Computed values

LiSn2O3(OH)3 [Cm] by r²SCAN+rVV10 => formation energy from the elements -1.64 eV per atom
orthorhombic zinc chromate [Cmcm] by DFT-HSE06 => computed VBM–CBM gap 3.34 eV
NbNi2Te3 [P21/m], (10-1) surface, no spin by r²SCAN+rVV10 => γ_surf 0.20 J/m²
orthorhombic copper metaborate [Pccn] by DFT-r2SCAN => average volume per atom 9.0 A^3/atom; vs measured: CuB2O4 (I-42d): volume = 8.90 Å³/atom (diffraction)
orthorhombic KMg4P3 [Cmcm], phosphorus vacancy defect by the study of a defect in DD-RSH-CAM (with r²SCAN's lattice and size correction) => donor level below the CBM (DD-RSH-CAM) 0.50 eV, DD-RSH-CAM acceptor transition level of the defect relative to the valence band maximum 2.69 eV, DD-RSH-CAM depth of the deepest anion vacancy defect level, measured from the nearer of the VBM and CBM 0.72 eV
monoclinic BiHf17Sn6O48 [P2] by DFT-r2SCAN => average volume per atom 12.2 A^3/atom
LuZr2TaPbC3 [R-3m], (0001) surface by DFT-r2SCAN => γ_surf 1.38 J/m²
Li32ScHf15N31 [Cm] by DFT-r2SCAN => theoretical density 7.07 g/cm³, energy relative to competing phases 18 meV per atom, cohesion energy 5.10 eV per atom
CdBeS2 [I-42d], (102) surface by DFT-r2SCAN => E_vac − E_VBM 6.50 eV
rhombohedral Pb4Ho3InO14 [R-3m] by DFT-r2SCAN => average volume per atom 13.6 A^3/atom
orthorhombic FeTi3TaO10 [Imma] by r²SCAN+U => shear modulus 59 GPa, modulus of elasticity in tension 160 GPa
(061) orthorhombic Zr2InC surface [Cmcm] by DFT-r2SCAN => E_vac − EF 4.14 eV
monoclinic RbBa2Pt8 [Cm] by DFT-r2SCAN => average volume per atom 20.4 A^3/atom
cubic Ti26IrN27 [Fm-3m], without spin polarization by DFT-r2SCAN => theoretical density 5.87 g/cm³, cohesion energy 6.60 eV per atom, DOS(EF) 0.438 per eV per atom
orthorhombic ordered Ba0.5Ca0.5O [Pnma] by r²SCAN0 => formation energy from the elements -2.92 eV per atom
tetragonal Ba6LaO7 [I4/mmm] by SCAN => average volume per atom 20.6 A^3/atom
monoclinic HfTaSe4 [P2_1/m] by r²SCAN+rVV10 => average volume per atom 23.5 A^3/atom
rhombohedral NiTi(BO3)2 [R-3] by r²SCANh => formation energy from the elements -2.61 eV per atom
orthorhombic NiGaSi [Pnma] by DFT-r2SCAN => computed VBM–CBM gap 0.00 eV
rhombohedral NaBa3NbO6 [R-3c] by DFT-r2SCAN => formation energy from the elements -2.92 eV per atom
monoclinic K2Sr14Ge3Te9 [P2], neutral tellurium vacancy defect by r²SCAN+rVV10 => vacancy-induced change in total magnetic moment 0.00 μB
trigonal Mn4Sb2O9 [P-3c1] by r²SCAN+U => net magnetic moment μ 0.00 μB/atom
(100) orthorhombic CdBe3Se4 surface [Pmn2_1] by r²SCAN+rVV10 => γ_surf 0.53 J/m²
rhombohedral PbSnTe2 [R-3m] by r²SCAN+rVV10 => shear modulus 30 GPa, modulus of elasticity in tension 73 GPa